DFT results

Experimentally, PtFe (P4/mmm) has a formation enthalpy of -45.9 kJ/mol (give or take 0.02). HSE06 predicts that fct PtFe has an E_f of -0.5 eV atom⁻¹. LAK gives In4SSeTe4 (Pm) (remark: doubtful: it includes the strain energy of another functional's geometry) an E_f of -0.4 eV atom⁻¹. PBEsol gives ordered K0.5Na0.5BaBr3 (R3) an E_f of -2.1 eV atom⁻¹. PBEsol gives Ag2ScAlO4 (silver scandium aluminum oxide) (P-3m1) ((1,1) superlattice) an E_f of -2.1 eV atom⁻¹. PBEsol predicts that the Ti-Rh-Co-Al compound Ti3Rh2CoAl3 (P-62m) has an E_f of -0.7 eV atom⁻¹. r²SCAN-L predicts that In2NSb (Pmc21) has an E_f of 0.1 eV atom⁻¹. LDA gives MgZn4S5 (I-4) (remark: doubtful: it includes the strain energy of another functional's geometry) an E_f of -1.0 eV atom⁻¹. SCAN+rVV10 gives WRh (Pmma) (remark: doubtful: it includes the strain energy of another functional's geometry) an E_f of -0.2 eV atom⁻¹. LDA gives BaLaSc2O6 (Fm-3m) an E_f of -3.4 eV atom⁻¹. HSE06 predicts that NaLiSe (sodium lithium selenide) (F-43m) has an E_f of -1.2 eV atom⁻¹. r²SCAN+rVV10 predicts that Mo3S3Se2Te (P3m1) (remark: doubtful: it includes the strain energy of another functional's geometry) has an E_f of -0.8 eV atom⁻¹. r2SCAN predicts that Ba3As2 (barium arsenide) (P-3m1) has an E_f of -1.3 eV atom⁻¹. HSE06 predicts that the Hf-Cr-Mn compound Hf2Cr3Mn (R-3m) (remark: doubtful: the reference from which the result counts may be unsound) has an E_f of 0.8 eV atom⁻¹. r²SCAN+rVV10 predicts that ordered In0.6Ga0.4P0.8As0.2 (Imm2) has an E_f of -0.4 eV atom⁻¹. PBEsol predicts that ZnZr2N (zinc zirconium nitride) (R3m) has an E_f of -1.0 eV atom⁻¹. PBEsol predicts that Ca2AlVO6 (calcium aluminum vanadium oxide) (Fm-3m) has an E_f of -3.0 eV atom⁻¹. HSE06 gives LiBrF2 (R-3m) an E_f of -1.7 eV atom⁻¹. MACE-MPA-0 (machine-learned potential) gives ordered Hg0.25Mg0.75O (P-4m2) an E_f of -2.1 eV atom⁻¹. BEEF-vdW gives La2MoWN6 (Pm) an E_f of -0.9 eV atom⁻¹. TPSS predicts that the Nb-Mo-Ir-Al compound Nb2Mo4IrAl (Pm) (remark: doubtful: it includes the strain energy of another functional's geometry) has an E_f of -0.2 eV atom⁻¹. r²SCAN+SOC predicts that the Cu-Ir-Ag compound Cu2IrAg (P4/mmm) has an E_f of 0.2 eV atom⁻¹. PBEsol predicts that Co3PdGeSi3 (R3) has an E_f of -0.5 eV atom⁻¹. optB86b-vdW predicts that Ru2GeZn (P4/mmm) has an E_f of -0.1 eV atom⁻¹. r²SCAN+rVV10 gives HgPb4Se2Te3 (R3m) an E_f of -0.4 eV atom⁻¹. r2SCAN gives Hg4SSe3 (Pm) an E_f of -0.2 eV atom⁻¹. PBEsol gives the La-Ga-Al compound LaGa3Al (I4mm) an E_f of -0.5 eV atom⁻¹. SOGGA gives MnCdCl2 (manganese cadmium chloride) (C2/m) an E_f of -0.6 eV atom⁻¹. SevenNet-l3i5 (machine-learned potential) predicts that ordered Mg0.2Zn0.8O (I4/m) has an E_f of -1.6 eV atom⁻¹. MS-B86bl predicts that CaMg2Te3 (Immm) has an E_f of -1.1 eV atom⁻¹. r2SCAN gives Rb2CuAuO4 (rubidium copper gold oxide) (Amm2) an E_f of -1.0 eV atom⁻¹. PBEsol predicts that In2PbI3Cl3 (P1) has an E_f of -0.9 eV atom⁻¹. vdW-DF3-opt1 gives K3Rb2CsTeS2Se3 (P1) an E_f of -1.0 eV atom⁻¹.